DFT results

crystal  space group  case  measured  theory  remark  result
Li2SbNbO6  R3, no. 146  -  -  GGA-PBE  -  length of lattice vector a 5.187 Å; length of lattice vector c 13.82 Å; D_calc 5.019 g/cc; average nearest-neighbour interatomic distance 1.976 Å; average distance from Li to its 3 nearest neighbors 2.022 Å
Zn2MgO3  P3m1, no. 156  point defect V(Zn)⁰ (site 2 of 4), supercell of 36 atoms  Zn2MgO3 (alloy, P63mc): band gap = 3.99 eV (film, optical transmission)  vdW-DF-cx  doubtful: the moment doesn't fit the electron count, so bands are partly filled on this k-mesh  calculated widest band gap in the vicinity of the Fermi level 1.374 eV; calculated electronic gap between occupied and empty levels 0.000 eV
TaNO  C2/m  (001) surface, 12.8 Å film  -  GGA-PBE  -  IP 5.92 eV
CsBrF6  R-3, no. 148  -  volume = 17.48 Å³/atom (diffraction)  PET-MAD-S 1.6 (machine-learned potential)  -  volume per atom 17.8 Å³/atom
ZrRuP  Pnma  O substituting for P, 25% O  -  revPBE  -  density of electronic states g(E) within roughly 0.4 eV on either side of the Fermi level 0.627 states/eV per atom
hR3-CaSi2(10-11) surface  -  16.1 Å slab  -  WC  -  vacuum work function 3.86 eV
ordered Ga0.5Al0.5N(1 1 0) surface  P4/mmm, no. 123  4.1 Å slab  -  r2SCAN+SOC  -  IP 4.50 eV
ReCs2Cl6  Fm-3m, no. 225  point defect V(Cs)⁰, supercell of 36 atoms  -  GGA-PBE  -  net spin magnetization integrated over the cell 11 μ_B; max. atomic spin moment m_s 2.131 μ_B
rutile-type SiO2(1 1 0) surface  -  11.8 Å slab  bulk SiO2 (P42/mnm): optical gap = 8.75 eV (single crystal, 290 K, optical absorption threshold)  HSE06@PBE  -  calculated band gap E_g 5.94 eV
ordered In0.5Ga0.5P0.25As0.5Sb0.25  Pmm2, no. 25  -  -  DFT-LDA  -  volume per atom 25.4 Å³/atom
CsAsF6  R-3, no. 148  -  -  SCAN  -  calculated band gap E_g 6.53 eV
RhO2  P42/mnm  neutral B interstitial, 24-atom cell  -  GGA-PBEsol  -  maximum host-atom displacement Δr_max 0.313 Å
TiSiO4  Cmmm, no. 65  point defect Nb(Ti), substitution level 1/4  -  r2SCAN+rVV10  doubtful: it includes the strain energy of another functional's geometry  ΔE_sub 1.57 eV
ordered SnS1.5Te0.5  P3m1, no. 156  point defect Bi(Te), substitution level 1/4  -  revPBE+D3(BJ)  -  density of electronic states g(E) within roughly 0.4 eV on either side of the Fermi level 0.287 states/eV per atom
Pd2GdP2(1 0 0) surface  I4/mmm, no. 139  4.1 Å slab  -  r2SCAN meta-GGA  doubtful  density of electronic states g(E) within roughly 0.2 eV on either side of the Fermi level 0.400 states/eV per atom; spin polarization around the Fermi energy 10.59 %
Ge3Si3N8  Pm  -  -  DFT-LDA  -  length of lattice vector a 7.770 Å; b lattice parameter 2.978 Å; length of lattice vector c 7.802 Å
ordered Bi2S1.5Te1.5  -  point defect As(S) (3-fold site) in a sheet, substitution level 1/6  -  GGA-PBE  -  length of lattice vector a 4.206 Å; b lattice parameter 7.299 Å; height difference Δz between the highest and lowest atoms 7.874 Å; average nearest-neighbor distance at the 3-coordinate dopant site 2.835 Å; change in the in-plane area per atom -0.040 %
TiSnS2Se2  P3m1  neutral Se vacancy (next to 3 Ti), 24-atom cell, from the pure elements  -  DFT-LDA  doubtful: it includes the strain energy of another functional's geometry  formation energy 1.99 eV
Al5In3Ga2As10  Pm  -  -  GGA-PBEsol  -  formation energy per atom -0.32 eV atom⁻¹
Tl2NiSnTe4  I-42m  (100) surface, 4.2 Å film  -  GGA-PBEsol  -  average nearest-neighbour interatomic distance 2.745 Å; geometric slab thickness excluding atomic radii 2.836 Å; shortest interatomic distance 2.546 Å
ZrSSe  C2/m, no. 12  isolated sheet, 2 ML  -  GGA-PBE  -  EA 5.27 eV
Ti2Hf  -  (100)-oriented film, approx. thickness: 7 Å, orientation: {111} (parent cubic basis), substitution: Nb for outermost Ti  -  GGA-PBE  -  vacuum work function 4.53 eV
SnHfS2Se2  P3m1, no. 156  point defect Ga(Sn), substitution level 1/4  -  MACE-MPA-0 (machine-learned potential)  doubtful: it includes the strain energy of another functional's geometry  ΔE_sub 0.13 eV
cotunnite-type PbF2(0 0 1) surface  -  11.5 Å slab  -  r2SCAN meta-GGA  -  average nearest-neighbour interatomic distance 2.381 Å; geometric slab thickness excluding atomic radii 9.699 Å; shortest interatomic distance 2.269 Å